DFT results

formula, space group, case, theory, V/N [Å³/atom], experimental value
CuCrF6, P-1, -, HSE06, 12.8, -
BiO, R-3m, -, r2SCAN+rVV10, 19.8, -
NaCdSb, Pnma, -, HSE06+D3, 25.0, -
LuCuS2, Pnma, -, HSE06, 20.1, volume = 20.06 Å³/atom (diffraction)
RbAlBr4, I41/a, -, r²SCAN, 36.5, -
Ba4N7, P-1, -, r2SCAN+rVV10, 19.7, -
CaBr2O4, Fddd, -, r²SCAN, 15.6, -
LaI3, Cmcm, -, r2SCAN+rVV10, 39.1, -
NaCa2IO6, P21/c, -, r²SCAN, 12.7, -
NaCu3Te2, R-3m, -, r²SCAN, 20.6, -
YRh2Zn3, Cmm2, spin-paired calculation, r²SCAN, 16.4, -
tin difluoride, P4/nmm, -, r2SCAN+rVV10, 15.3, SnF2 (P212121): volume = 18.11 Å³/atom (diffraction)
Ba7HfSn6O21, R-3, -, HSE06, 14.1, -
Zn4SbPI2, I-4, -, r²SCAN, 28.4, -
Na2AgSb, Cmcm, -, r2SCAN+rVV10, 25.7, volume = 26.50 Å³/atom (diffraction)
MgNi2Be4, I4/mmm, -, r²SCAN, 10.1, -